crystal  symmetry  case  experiment  method  remark  result
trigonal Al4 Ge2 Y3  P31m, #157  neutral N interstitial (N$_{\mathrm{i}}$), calculated in a cell of 27 atoms  -  r2SCAN  -  largest shift of a host atom 0.143 Å
tetragonal Co2 Ti3 W1  P4/mmm, #123  -  -  optB88-vdW  -  density of states within about 0.4 eV of the Fermi level 0.975 states/eV per atom
orthorhombic Bi1 Cu1 O2  Immm, #71  S atom occupying an O lattice site (SO), 1 out of 16  -  PBEsol  -  substitution energy 2.2 eV
Co2PdCu3Sn2  Fmmm  -  -  PBEsol  -  density 9.997 g/cm³; mean distance to the nearest neighbour 2.608 Å; lattice constant a 7.644 Å; lattice constant b 7.698 Å; lattice constant c 14.73 Å; mean distance from Co to its 12 nearest neighbours 2.666 Å
cubic magnesium peroxide  -  -  MgO2 (Pa-3): optical gap 4.41 eV (nanostructure, UV-Vis absorption)  RS-DDH  -  calculated widest gap near the Fermi level 7.881 eV; calculated gap between filled and empty levels 7.881 eV
paramontroseite VO2  Pnma  Cr substituting for V, 1 in 8  -  HSE06  -  density of states within about 0.4 eV of the Fermi level 0.001 states/eV per atom; net spin moment of the cell 9 μB; largest spin moment on one atom 2.556 μB
orthorhombic H1 N1 Sr1  Cmcm, #63  (110) facet, film thickness 12.0 Å  -  LDA  -  ionization energy 3.1 eV
rhombohedral H1 In1 K1  R$\bar{3}$m, #166  (11$\bar{2}$0) facet, film thickness 10.2 Å  -  HSE06  doubtful: it includes the strain energy of another functional's geometry  surface energy 0.4 J/m²
cubic Bi1 K4 O12 Ta3  Im$\bar{3}$m, #229  neutral Ne interstitial (Ne$_{\mathrm{i}}$), calculated in a cell of 40 atoms  -  r2SCAN  -  calculated widest gap near the Fermi level 1.223 eV; calculated gap between filled and empty levels 1.223 eV
trigonal Ag3 Mg4 Rh2  P$\bar{3}$m1, #164  (0001) facet, film thickness 8.4 Å  -  mBEEF  -  work function 4.2 eV
monoclinic Al2 Cs2 P2 S1  C2/m, #12  (010) facet, film thickness 7.9 Å  -  WC  doubtful: it includes the strain energy of another functional's geometry  surface energy 0.4 J/m²
Cd8S4SeTe3  P1  neutral Se-on-S antisite (site 3 of 4), 32-atom cell, from the pure elements  -  r2SCAN  doubtful: it includes the strain energy of another functional's geometry  formation energy 0.1 eV
tetragonal Au3 V1  P4/nmm, #129  (100) facet, film thickness 9.3 Å  -  PBEsol  -  work function 4.8 eV
rhombohedral Bi2 In1 Te4  R$\bar{3}$m, #166  -  -  MS-B86bl  -  density of states within about 0.4 eV of the Fermi level 0.330 states/eV per atom
tetragonal Ge2 Np1 Pd2  I4/mmm, #139  (100) facet, film thickness 4.1 Å  -  HSE06  -  work function 4.3 eV
tetragonal Hg3 S1 Te2  I$\bar{4}$m2, #119  (100) facet, film thickness 6.7 Å  -  PBEsol  -  calculated band gap 0.4 eV
tetragonal Al1 Cu2 Se4 Zn1  I$\bar{4}$2m, #121  Ge atom occupying an Al lattice site (GeAl), 1 out of 4  -  HSE06  -  substitution energy 1.1 eV
monoclinic O7 Si2 Sr1 V1  P2$_{1}$/m, #11  In atom occupying a vanadium lattice site (In$_{\mathrm{V}}$), 1 out of 4  -  r2SCAN  -  lattice constant a 5.305 Å; lattice constant b 7.060 Å; lattice constant c 7.803 Å; mean distance from the doped site to its nearest neighbour 1.955 Å; change in volume per atom 0.844 %
monoclinic Ba2 La1 O6 Ta1  C2/m, #12  Rb atom occupying a Ba lattice site (RbBa), 25% Rb substitution  -  r2SCAN  -  lattice constant a 10.62 Å; lattice constant b 6.085 Å; lattice constant c 6.169 Å; mean distance from the doped site to its 5 nearest neighbours 2.940 Å; change in volume per atom 0.919 %
Au5Ag  Cmmm  -  -  r2SCAN  -  lattice constant a 4.132 Å; lattice constant b 12.27 Å; lattice constant c 4.139 Å; density 17.29 g/cm³; mean distance to the nearest neighbour 2.901 Å; shortest distance between two atoms 2.898 Å
trigonal C2 Ga2 Mn1 V3  P3m1, #156  neutral C-site vacancy (v$_{\mathrm{C}}$) (next to 6 V), calculated in a cell of 32 atoms  -  r2SCAN+rVV10  doubtful  net spin moment of the cell 11.44 μB
GeBi4Te7  P-3m1  Li substituting for Bi (site 2 of 2), 25% Li  undoped GeBi4Te7 (P-3m1): band gap 0.21 eV (powder, temperature dependence of resistivity in the intrinsic region)  HSE06  -  calculated widest gap near the Fermi level 0.331 eV; calculated gap between filled and empty levels 0.000 eV
Ba2ScPd4Sb3  P-4m2  -  -  r2SCAN-L  doubtful: it includes the strain energy of another functional's geometry  formation energy -0.9 eV per atom
tetragonal Cu2 La4 O1  I4/mmm, #139  -  -  SOGGA11  -  density of states within about 0.4 eV of the Fermi level 0.836 states/eV per atom
Ta3W2Ru  P4/mmm  (110) surface, 4.5 Å film  -  r2SCAN  -  surface energy 3.0 J/m²
Pd3Au2Mg  Cmmm  -  -  r2SCAN  -  formation energy -0.4 eV per atom
Y4LuP5  I4/m  -  -  r2SCAN  -  density of states within about 0.4 eV of the Fermi level 0.084 states/eV per atom
Y7Pt2Se2  Imm2  (010) surface, 7.5 Å film  -  HSE12  -  density of states within about 0.2 eV of the Fermi level 0.860 states/eV per atom
triclinic Ag3 Rb1 Te2  P$\bar{1}$, #2  Co atom occupying an Ag lattice site (CoAg) (next to 7 Ag and 3 Te), 1 out of 18  -  r2SCAN+rVV10  -  calculated widest gap near the Fermi level 0.644 eV; calculated gap between filled and empty levels 0.644 eV
cubic manganese aluminum  Pm$\bar{3}$m, #221  Ge atom occupying a Mn lattice site (GeMn), 1 out of 16  -  BEEF-vdW  -  density of states within about 0.4 eV of the Fermi level 0.975 states/eV per atom; spin polarisation near the Fermi level -66.20 %; net spin moment of the cell 26.84 μB; largest spin moment on one atom 2.378 μB
tetragonal As1 Cu1 In2 S2  I$\bar{4}$m2, #119  (100) facet, film thickness 10.2 Å  -  MS0  -  calculated band gap 0.0 eV
AgCu2PSe4  I-42m  (100) surface, 11.4 Å film  -  N12-SX  -  calculated band gap 1.9 eV